We ran rSCAN on an atomically thin sheet of S2Se2SnTa (remark: doubtful: it includes the strain energy of another functional's geometry) and found that its E_form is -0.71 eV per atom. When orthorhombic Au3InO2 (space group #51) is calculated with MACE-MPA-0 (machine-learned potential) (remark: doubtful: it relaxed to a cell whose proportions differ from the given one's by over 8%), the E_form is -0.20 eV per atom. When tetragonal LaNaO6Ru2 (space group #123) is calculated with GGA-PBEsol, the volume per atom is 11.7 A^3/atom. We ran GGA-PBE on TiV2NbO8 (space group Pmmm) and found that its net magnetization is 0.23 μB per atom. We ran PET-MAD-S 1.6 (machine-learned potential) on hexagonal C3Nb2Ta (space group #187) ((0001) biaxial strain, ε = -1.2%) and found that its volume per atom is 12.8 A^3/atom. We ran GGA-PBEsol on cubic AlN (space group #225) and found that its average ε_∞ is 5.154. When AlN (P63mc) is measured, the electronic permittivity is 4.6. We ran AM05 on an atomically thin sheet of Mo2Re2S10W (under an in-plane biaxial strain of +2.4%) and found that its valence band maximum below the vacuum level is 4.83 eV. We ran rev-vdW-DF2 on MgO and found that its volume per atom is 9.4 A^3/atom. In experiments on MgO (Fm-3m), the volume is 9.44 Å³/atom (diffraction). When WReO6 (space group P4/mmm) is calculated with revPBE, the volume per atom is 13.9 A^3/atom. We ran DFT-LDA on AgSnF6 (space group P-1) (remark: doubtful) and found that its density of states within about 0.2 eV of the Fermi energy is 0.994 states/eV per atom. When cubic Al5Co3 (space group #229) is calculated with GGA-PBEsol, the crystallographic density D_x is 5.306 g/cm^3, the nearest-neighbor distance averaged over all atoms is 2.511 Å, the lattice parameter a is 5.800 Å and the average of the 8 shortest interatomic distances from the Al site is 2.511 Å. We ran MACE-MPA-0 (machine-learned potential) on tetragonal ordered In0.75Ga0.25Te (space group #97) (-0.8% axial strain in the [001] direction) and found that its E_strained − E_unstrained is 0.301 meV/atom and its applied uniaxial stress (σ > 0 for tension) is -0.374 GPa. We ran GGA-PBEsol on trigonal AlGa5N6 (space group #156) ((0001) biaxial strain, ε = -1%) and found that its lattice parameter a is 3.139 Å, its c is 15.55 Å, its crystallographic density D_x is 5.754 g/cm^3, its nearest-neighbor distance averaged over all atoms is 1.921 Å, its shortest bond length from Al to its first coordination sphere is 1.893 Å and its distance from Al to its farthest first-shell neighbor is 1.905 Å. We ran PBEsol+D3 on monoclinic BiSbTe3 (space group #8) (remark: doubtful: it includes the strain energy of another functional's geometry) and found that its relative energy E_rel (reference: P2/m ordering) is 0.527 meV/atom. We ran GGA-PBEsol on Ti2VCN2 (space group Imm2) and found that its density of states within about 0.2 eV of the Fermi energy is 0.458 states/eV per atom. When trigonal MoS6W2 (space group #156) ((0001) biaxial strain, ε = +3%) is calculated with DFT-LDA, the volume per atom is 17.7 A^3/atom.